formula, space group, method, result, observed
YAlCO, R-3m, AFQMC on the volume (with the RPA's size correction and r2SCAN's curve), AFQMC atomic volume 13.39 Å3/atom; AFQMC bulk modulus 163.5 GPa, -
AgAsO2, P21, AFQMC on the volume (with the RPA's size correction and r2SCAN's curve), AFQMC atomic volume 14.83 Å3/atom; AFQMC bulk modulus 42.7 GPa, -
magnesium metaborate (MgB₂O₄), I-4, AFQMC on the volume (with the RPA's size correction), AFQMC atomic volume 8.25 Å3/atom; ΔV/V (AFQMC − DFT) -0.2 %; AFQMC bulk modulus 181.8 GPa, -
cryolite (sodium hexafluoroaluminate), -, AFQMC on the volume (with the RPA's size correction), AFQMC atomic volume 11.64 Å3/atom; ΔV/V (AFQMC − DFT) 3.5 %; AFQMC bulk modulus 51 GPa, volume = 11.74 Å³/atom (diffraction)
orthorhombic bismuth trifluoride, -, AFQMC on the volume (with the RPA's size correction and r2SCAN's curve), AFQMC atomic volume 13.73 Å3/atom, "BiF3 (Fm-3m): volume = 12.09 Å³/atom (295 K, diffraction)"
Mg₂ScSbO₆, R3, AFQMC on the volume (with the RPA's size correction), AFQMC atomic volume 11.07 Å3/atom; ΔV/V (AFQMC − DFT) 0.2 %; AFQMC bulk modulus 152.6 GPa, -
Zn₂ScSbO₆, R3, AFQMC on the volume (with the RPA's size correction), AFQMC atomic volume 11.06 Å3/atom; ΔV/V (AFQMC − DFT) -0.3 %, -
Sc2TiO5, Cmcm, AFQMC on the volume (with the RPA's size correction), AFQMC atomic volume 12.43 Å3/atom; ΔV/V (AFQMC − DFT) -0.5 %; AFQMC bulk modulus 166 GPa, -
BiSbTeSe₂, R3m, AFQMC on the volume (with the RPA's size correction), AFQMC atomic volume 29.43 Å3/atom; ΔV/V (AFQMC − DFT) -1.8 %, -
magnesium silicide (Mg₂Si), Fm-3m, AFQMC on the volume (with the RPA's size correction), AFQMC atomic volume 21.13 Å3/atom; ΔV/V (AFQMC − DFT) -0.4 %; AFQMC bulk modulus 58 GPa, "volume = 21.34 Å³/atom (diffraction), bulk modulus = 55 GPa"
chalcopyrite BeSnP₂, -, AFQMC on the volume (with the RPA's size correction), AFQMC atomic volume 19.58 Å3/atom; ΔV/V (AFQMC − DFT) -1.5 %; AFQMC bulk modulus 83 GPa, -
Al2TeS2, Cc, AFQMC on the volume (with the RPA's size correction), AFQMC atomic volume 24.65 Å3/atom; ΔV/V (AFQMC − DFT) -2.4 %; AFQMC bulk modulus 31.7 GPa, -
BaAg₂SiS₄, I222, AFQMC on the volume (with the RPA's size correction), AFQMC atomic volume 22.69 Å3/atom; ΔV/V (AFQMC − DFT) -2.1 %, -
magnesium tin nitride (MgSnN₂), Pmc2₁, AFQMC on the volume (with the RPA's size correction), AFQMC atomic volume 13.86 Å3/atom; ΔV/V (AFQMC − DFT) -0.1 %; AFQMC bulk modulus 139 GPa, -
Mg(BF₄)F, C2/c, AFQMC on the volume (with the RPA's size correction), AFQMC atomic volume 11.66 Å3/atom; ΔV/V (AFQMC − DFT) 3.7 %, -
MgCdS₂, P-4m2, AFQMC on the volume (with the RPA's size correction and r2SCAN+rVV10's curve), AFQMC atomic volume 23.64 Å3/atom; AFQMC bulk modulus 62 GPa, -